Tl3AsS3 (R3m): theory against experiment

Lattice constant a. Calculations give 9.446 Å with DFT (PBEsol). In the lab it is 9.571 Å (single crystal, single-crystal diffraction).

Lattice constant c. Calculations give 6.975 Å with DFT (PBEsol). Experiment gives 6.989 Å (ellisite, hexagonal axes, X-ray diffraction).

Density. Calculations give 7.05 g/cm³ with r2SCAN+rVV10 and 7.248 g/cm³ with DFT (PBEsol). Experiment gives 7.18 g/cm³ (ellisite, calculated from X-ray cell).

Highest zone-center phonon (calculated without LO-TO splitting). Calculations give 342.9 cm⁻¹ with DFT (PBEsol) and 355 cm⁻¹ with r2SCAN+rVV10. Experiment gives 357 cm⁻¹ (powder, 77 K, infrared absorption).

Volume. Calculations give 30.2 Å³/atom with LAK, 26.61 Å³/atom with the RPA on the volume (on PBEsol's orbitals), 24.21 Å³/atom with DFT (LDA), 25.52 Å³/atom with PET-OMAD-S (machine-learned potential), 29.13 Å³/atom with DFT (PBE), 29.22 Å³/atom with PET-OMat-S (machine-learned potential), 25.67 Å³/atom with DFT (PBEsol), 26.4 Å³/atom with r2SCAN+rVV10, 28.73 Å³/atom with MACE-MPA-0 (machine-learned potential) and 26.04 Å³/atom with vdW-DF-cx. Measurements give 26.41 Å³/atom (diffraction).